Task: estimate the optB86b-vdW result for LaY2O3(OH)Se (space group R-3m).
Answer: volume 15.7 Å³ per atom

Task: estimate the r2SCAN meta-GGA result for orthorhombic HgBeF4 (space group Ama2).
Answer: volume 12.3 Å³ per atom

Q: What does r²SCAN+rVV10 give for orthorhombic sodium tetrasilicate (space group Ccc2)?
A: The volume is 13.9 Å³ per atom.

Q: What does r²SCANh give for triclinic Cu6Cd6Al5GeS18 (space group P1)?
A: The volume is 20.6 Å³ per atom.

Task: estimate the r²SCAN+rVV10 result for tetragonal TlPb2BiTe4 (space group P4/mmm).
Answer: volume 33.6 Å³ per atom

Q: What does r2SCAN meta-GGA give for CsNi2Cu2As2 (space group R-3m)?
A: The volume is 18.6 Å³ per atom.

Q: What does r²SCAN+rVV10 give for orthorhombic KNaIr4Zn2Si4 (space group Pmma)?
A: The volume is 18.1 Å³ per atom.

Q: What does r2SCAN meta-GGA give for monoclinic CaZnWO5 (space group P21/c)?
A: The volume is 15.3 Å³ per atom.

Q: What does r2SCAN meta-GGA give for orthorhombic germanium monosulfide (space group Pmc21)?
A: The volume is 23.0 Å³ per atom.
Measurements on GeS (Pnma) find a volume of 20.54 Å³/atom (diffraction).

Q: What does r²SCAN+rVV10 give for triclinic Y5Ge4Se14 (space group P1)?
A: The volume is 24.4 Å³ per atom.

Task: estimate the r2SCAN meta-GGA result for tetragonal Sc2Ru2In (space group P4/mbm).
Answer: volume 18.1 Å³ per atom

Task: estimate the r2SCAN meta-GGA result for hexagonal Sc2Hf3CO2 (space group P63/mmc).
Answer: volume 14.5 Å³ per atom